r2SCAN+rVV10 run on monoclinic ordered Hg0.4Cd0.4Zn0.2Te [Cm, no. 8] finished: shear modulus = 15 GPa, Young's modulus = 41 GPa
r2SCAN+D4 run on rhombohedral Sb2Te3 [R-3m] finished: bulk modulus = 28 GPa [experimental value: bulk modulus = 36.1 GPa (alpha, rhombohedral, powder, equation of state from earlier experiments)]
r2SCAN meta-GGA run on orthorhombic AlZnON (0 1 0) [Pca2_1, no. 29] finished: surface energy = 1.13 J/m²
r2SCAN meta-GGA run on orthorhombic CuSc2Si3 (1 1 3) [Fmmm, no. 69] finished: work function = 4.21 eV
GGA-PBEsol run on hexagonal Mg3BN3 [P6_3/mmc, no. 194] finished: density = 2.40 g/cm³, energy above competing phases = 59 meV/atom [experimental value: density = 2.4 g/cm³ (hexagonal, Mg3BN3(I), low-pressure phase, calculated from lattice parameters)]
r2SCAN meta-GGA run on hexagonal Bi2PtZr6 [P-62m, no. 189] finished: net moment = 0.00 μB per atom
HSE06 hybrid DFT run on orthorhombic AgAsSe [Pnma, no. 62] finished: bulk modulus in HSE06 = 45 GPa, shear modulus in HSE06 = 14 GPa, Young's modulus in HSE06 = 36.9 GPa
r2SCAN meta-GGA run on cubic UTlO3 (1 0 0) [Pm-3m, no. 221] (remark: may be polar) finished: surface energy = 0.86 J/m²
r2SCAN+rVV10 run on monoclinic PbI2Cl2 (0 0 1) [C2/c, no. 15] (remark: perhaps lowered by a distortion) finished: surface energy = 0.11 J/m²
r2SCAN+DMFT at 600 K with a fixed double counting, paramagnetic run on D03 AlFe3 finished: paramagnet's gap by DMFT = 0.0 eV, largest instantaneous local moment along one axis by DMFT = 2.55 μB, paramagnet's largest lasting local moment along one axis by DMFT = 2.21 μB [experimental value: band gap = 0 eV (metallic, no gap)]
PBEsol+DMFT at 600 K with a fixed double counting run on rhombohedral GaCoFe3 [R-3m, no. 166], double counting: fixed, bands: pbesol, kelvin: 600 finished: magnetic ions' share of the states at the poorer edge of the gap by DMFT, taken as 0 if there is no gap or a wide band sets it = 0.00 %, mean lasting moment of the Fe atoms by DMFT = 1.89 μB
r2SCAN meta-GGA run on tetragonal Nb2ZrO6 [P4_2/mnm, no. 136] finished: energy of formation = -3.01 eV per atom